compound, space group, system, method, volume [Å³ per atom], experiment
PbGe7, P3m1, -, PET-MAD-S 1.6 (machine-learned potential), 25, -
hexagonal trilithium antimonide, "P63/mmc, hexagonal", P = 3 GPa, MACE-MPA-0 (machine-learned potential), 18, Li3Sb (P63/mmc) at ambient pressure: volume 19.88 Å³/atom (diffraction)
MgZnGe2O6, R3, +1.6% uniaxial strain along [0001], DFT (PBEsol), 10, -
TiMoN2, R-3m, -, DFT (PBEsol), 10, -
titanium(IV) oxide (TiO2), "P3221, trigonal", "(0001) biaxial strain, ε = -0.8%", DFT (PBE), 20, unstrained TiO2 (P42/mnm): volume 10.41 Å³/atom (diffraction)
SnSiO4, Ima2, -, DFT (PBE), 24, -
Ru4Pt, P-3m1, -1% biaxial strain in the (0001) plane, DFT (r2SCAN), 14, -
W3VSe4Te4, P3m1, -, rev-vdW-DF2, 23, -
L21 AuAgZn2, -, -, SevenNet-l3i5 (machine-learned potential), 16, volume 15.60 Å³/atom (diffraction)
InBN2, "R3m, rhombohedral", -, rev-vdW-DF2, 11, -
ordered SrZr0.25Hf0.75O3, "Pmmm, orthorhombic", P = 2 GPa, DFT (PBEsol), 14, -
CoNiCuAl3, "Cmcm, orthorhombic", P = 9 GPa, DFT (r2SCAN), 12, -